r2SCAN predicts that ordered FeAsTe0.5Se0.5 (P-1) has a volume of 16.9 Å³/atom.
PBEsol predicts that In7P2AsSb4 (R3m) has a volume of 31.0 Å³/atom.
PET-OMat-S (machine-learned potential) predicts that Co3Ni3Pt2 intermetallic (Pmmm) has a volume of 12.2 Å³/atom.
r2SCAN predicts that Ba3Sb2P (P-62m) has a volume of 39.9 Å³/atom.
r2SCAN predicts that WMo2Al8 intermetallic (C2/m) has a volume of 14.9 Å³/atom.
rVV10 gives bcc Ar (Im-3m) (at 4 GPa) a volume of 25.9 Å³/atom.
WC gives RbPbCl3 (rubidium lead chloride) (I4/mcm) a volume of 33.7 Å³/atom.
r2SCAN gives wurtzite CdO (P63mc) (relaxed from Cmc2_1) a volume of 16.5 Å³/atom. Experiment gives CdO (Fm-3m) a volume of 12.95 Å³/atom (diffraction).
optB88-vdW gives NaGaO2 (R-3m) a volume of 12.9 Å³/atom. Measurements on NaGaO2 (Pna21) find a volume of 13.12 Å³/atom (diffraction).
PET-MAD-S 1.6 (machine-learned potential) gives Ba2Sr4N3H3 (C2/m) (biaxially strained by +1% in the (010) plane) a volume of 21.1 Å³/atom.
WC gives CsNaMnH6 (F-43m) a volume of 15.9 Å³/atom.
PBEsol gives ordered Ga0.6Al0.4P0.8Sb0.2 (Imm2) a volume of 21.8 Å³/atom.
LDA gives LiClF6 (R-3) (remark: doubtful: it relaxed to a cell whose proportions differ from the given one's by over 8%) a volume of 11.7 Å³/atom.
r2SCAN predicts that Sc3O (scandium oxide) (P6322) (biaxially strained by +1% in the (0001) plane) has a volume of 18.3 Å³/atom.
LDA predicts that Ca3Ag2Al (P4/mmm) has a volume of 23.2 Å³/atom.
PET-OMat-S (machine-learned potential) gives Ba2Ni3Sb2O2 (I4/mmm) (remark: doubtful: it relaxed to a cell whose proportions differ from the given one's by over 8%) a volume of 20.1 Å³/atom.
r2SCAN predicts that In2Ga5As5Sb2 (R3m) (under an applied pressure of 2 GPa) has a volume of 25.3 Å³/atom.
r²SCAN+SOC gives Sc3Zr3VBi2 intermetallic (P-62m) a volume of 22.8 Å³/atom.
SevenNet-0 (machine-learned potential) predicts that MnRh2In (P4/mmm) (-2% biaxial strain in the (001) plane) has a volume of 15.5 Å³/atom.
LDA predicts that Li4HF3 (Pm-3m) (-0.75% uniaxial strain along [111]) has a volume of 7.7 Å³/atom.
PET-OMat-S (machine-learned potential) gives InGeP (P3m1) (biaxially strained by +1.5% in the (0001) plane) a volume of 26.3 Å³/atom.
LDA gives Y2Zn17 intermetallic (R-3m) (biaxially strained by -1.2% in the (0001) plane) a volume of 13.8 Å³/atom. In the lab, unstrained Y2Zn17 (R-3m) shows a volume of 16.07 Å³/atom (diffraction).
PBEsol gives TaSi2 (tantalum silicide) (C2/m) (-2% axial strain in the [001] direction) a volume of 15.7 Å³/atom. Experiment gives unstrained TaSi2 (P6422) a volume of 14.47 Å³/atom (diffraction).
rigid-ion Morse (force field) predicts that Al2TiO5 (Pnnm) (at 20 GPa) has a volume of 10.4 Å³/atom.
PET-MAD-S 1.6 (machine-learned potential) predicts that CdSn4Se5 (cadmium tin selenide) (I4/m) (under an applied pressure of 4.5 GPa) has a volume of 24.6 Å³/atom.
PBEsol gives W2MoCo intermetallic (R-3m) a volume of 14.5 Å³/atom.
TPSS predicts that Bi2AsSeCl (I-4m2) has a volume of 27.8 Å³/atom.
PBEsol gives hexagonal SrNiO3 (biaxially strained by +2.4% in the (11-20) plane) a volume of 12.1 Å³/atom.
PBEsol predicts that Mn2IrCo2PtAl2 (Imma) has a volume of 12.7 Å³/atom.
r2SCAN gives LiYbS2 (R-3m) a volume of 19.4 Å³/atom.
PET-OMAD-S (machine-learned potential) predicts that Sc2Ga3 (Immm) (+1.5% biaxial strain in the (100) plane) has a volume of 18.6 Å³/atom.
PET-OMAD-S (machine-learned potential) gives MnP-type PdGe (Pnma) (under an applied pressure of 7.5 GPa) a volume of 15.1 Å³/atom. In experiments on PdGe (Pnma) at ambient pressure, the volume is 15.75 Å³/atom (diffraction).